DFT results

Cu2In3 (C2/m) | r²SCAN+rVV10 (remark: doubtful: it includes the strain energy of another functional's geometry) | heat of formation: 0.13 eV/atom
NiZn5O6 (P3m1), (0001)-plane biaxial strain: +2%, cell clamped out of plane | DFT (PBEsol) | average nearest-neighbor distance: 1.987 angstrom | minimum first-shell coordination distance d_min of Zn: 1.994 angstrom | first-shell Zn bond distance (max.): 2.023 angstrom
K4CdAs2 (R-3m) | PBE+D3 (remark: without LO-TO splitting) | ω_max(Γ): 251 cm-1
Hf3ZrN2 (Immm) | DFT (PBE) | DOS within ~0.4 eV of EF: 0.437 states/eV per atom | ΔE vs. Amm2 order: 0.085 meV/atom
B2 RuTi (Pm-3m) | DFT (PBE) | volume: 14.6 A^3/atom [measured: volume = 14.47 Å³/atom (diffraction)]
NaHZr2O5 (Cm) | BLYP | hole effective mass (harmonic mean over directions): 1.681 m0
FeNiPBr (P3m1) | DFT (PBEsol) | heat of formation: -0.22 eV/atom
FePt2Pd (P4/mmm) | EAM (force field) (remark: not the ground state; without LO-TO splitting) | ω_max(Γ): 219 cm-1
Cu2GaAl3 (Pmmm) | DFT (PBE) | cell length a: 2.911 angstrom | lattice parameter b: 4.120 angstrom | lattice parameter c: 8.258 angstrom | density: 4.657 g/cc | average nearest-neighbor distance: 2.523 angstrom
CdZnSSe (P3m1) | Stillinger-Weber (force field) | lowest ω_opt(Γ) (< 0 if imaginary): 89.43 cm-1
HfZrVN3 (Imm2), +1% isotropic strain within the (001) plane | DFT (PBE) | total magnetic moment per atom: 0.26 μB/atom
SiAl2 (P-3m1), in the GaAl2 lattice | DFT (PBEsol) (remark: doubtful: the k-mesh, or the interpolation on it, may be too coarse) | DOS within ~0.2 eV of EF: 0.444 states/eV per atom